Calculated properties

orthorhombic CuSn4 in Ccce, #68
functional: PBEsol
density of states within about 0.2 eV of the Fermi level: 0.428 states/eV per atom

hexagonal Li9Si4 in P63/mmc, #194
functional: r2SCAN
density of states within about 0.4 eV of the Fermi level: 0.194 states/eV per atom

orthorhombic PdNiSi2 in Pmc21, #26, (010) facet, 5.8 Å film
functional: PBE
remark: doubtful: it includes the strain energy of another functional's geometry
surface energy: 1.67 J/m²

tetragonal Mn2Pd3Ni3 in P-4m2, #115, Ti_Mn (next to 4 Ni and 8 Pd), 1 in 8
functional: PBE
density of states within about 0.4 eV of the Fermi level: 0.865 states/eV per atom
spin polarisation near the Fermi level: -16.67 %
net spin moment of the cell: 34.6 μB
largest spin moment on one atom: 3.792 μB

CuAu-ordered Al0.5Ga0.5As
functional: PBE
volume: 23.8 Å³ per atom

monoclinic PbGeSi6C6Sn2 in Pm, #6
functional: rVV10
formation energy: 0.30 eV per atom

InNbP2Br2, sheet
functional: PBE
theoretical band gap: 0.45 eV

MgZnTe2 in P3m1, (11-20) surface, 6.6 Å film
functional: PBEsol
electron affinity: 3.41 eV

tetragonal BaMnGe in P4/nmm, #129, Ca_Ba, 25% Ca
functional: LDA
lattice constant a: 3.909 Å
lattice constant c: 9.361 Å
mean distance from the doped site to its 4 nearest neighbours: 2.993 Å
change in volume per atom: -8.019 %

rutile HfO2, (110) facet, 6.8 Å film
functional: LDA
theoretical smallest direct gap: 3.896 eV
observed: bulk HfO2 (monoclinic, P21/c): smallest direct gap = 5.61 eV (powder, 300 K, diffuse reflectance)

rhombohedral ordered PbS0.5Se0.5 in R-3m, #166, (11-20) facet, 8.6 Å film
functional: r2SCAN
ionization energy: 4.87 eV

rhombohedral PbCdTe2 in R-3m, #166, (11-20) facet, 4.5 Å film
functional: PBE
electron affinity: 3.88 eV

rhombohedral V6Bi3Sb in R3m, #160
functional: rev-vdW-DF2
density of states within about 0.4 eV of the Fermi level: 0.930 states/eV per atom

monoclinic Sc2GeSiO7 in Cm, #8
functional: rSCAN
electron effective mass: 2.14 electron masses

SrPbHf2O6 in I-42m, (100) surface, 8.6 Å film
functional: WC
ionization energy: 5.56 eV

trigonal NbMoS2Se2 in P3m1, #156, neutral Vac_S (next to 3 Mo), 24-atom cell
functional: r²SCAN+D3(BJ)
density of states within about 0.4 eV of the Fermi level: 0.418 states/eV per atom

orthorhombic CrTaO4 in Pmn21, #31, (100) facet, 7.6 Å film
functional: WC
largest spin moment on one atom: 2.881 μB

orthorhombic As in Cmce, #64, sheet, 1 layer
functional: PBE+D3
cleavage energy: 0.44 J/m²

rhombohedral ordered InSe0.5S0.5 in R3m, #160, sheet, 4 layers
functional: PBE+D3
remark: doubtful
ionization energy: 5.27 eV

rhombohedral ordered Cd0.2Hg0.2Zn0.6S in R3m, #160
functional: SevenNet-0 (machine-learned potential)
lowest optical phonon at the zone centre (negative if imaginary): 25.44 cm⁻¹

monoclinic ordered Hf0.5Ti0.5O2 in P2/c, #13, (001) facet, 7.6 Å film
functional: PBEsol
electron affinity: 3.72 eV

rhombohedral InGaO3 in R-3, #148, (0001) facet, 4.7 Å film
functional: PBE
electron affinity: 3.79 eV

monoclinic ordered BiSbTe1.5Se1.5 in Pm, #6
functional: PET-OMAD-S+D3(BJ) (machine-learned potential)
formation energy: -0.23 eV per atom

GeSi2 in P-3m1, neutral Ge vacancy, under +1% of biaxial strain in the (0001) plane ({111} on the underlying cubic axes), 24-atom cell, Si-rich
functional: LDA
remark: doubtful
formation energy: 3.30 eV